Calculated properties

According to DD-r²SCANH with spin-orbit coupling, La3 N1 S3 (No. 62) has a calculated E_g of 2.5 eV.

At the DD-RSH-CAM with spin-orbit coupling level, As1 Ca2 Cl1 (No. 166) shows a calculated E_g of 2.4 eV.

According to an optimally tuned hybrid with spin-orbit coupling, ordered CsBr₁.₅Cl₁.₅ (No. 11) has a calculated E_g of 5.2 eV.

According to hybrid DFT (HSE06), Ca1 F6 Tl4 (No. 167) has a calculated E_g of 4.3 eV.

According to hybrid DFT (HSE06), F7 Ge2 Sc1 (No. 71) has a calculated E_g of 5.1 eV.

At the DFT (r2SCAN) level, Rh2ZnAl (Fm-3m) shows a calculated E_g of 0.0 eV.

According to DD-RSH-CAM with spin-orbit coupling, ordered Mg₀.₇₅Zn₀.₂₅O (No. 139) has a calculated E_g of 6.3 eV.

Experiment gives PtTe2 (layered 1T, P-3m1) a band gap of 0.5 eV (monolayer, scanning tunneling spectroscopy). At the r²SCAN+rVV10 level, platinum ditelluride (No. 164) shows a calculated E_g of 0.0 eV.

At the r²SCAN+rVV10 level, Ba1 Si6 (No. 63) shows a calculated E_g of 0.0 eV.

According to hybrid DFT (HSE06), Cs2 Ge1 S3 (No. 12) has a calculated E_g of 3.5 eV.

At the DFT (PBEsol) level, Sc2HfZrN4 (P4/mmm) shows a calculated E_g of 0.0 eV.

According to G0W0 with spin-orbit coupling, ordered Mg₀.₅Zn₀.₅Te (No. 115) has a calculated E_g of 2.8 eV.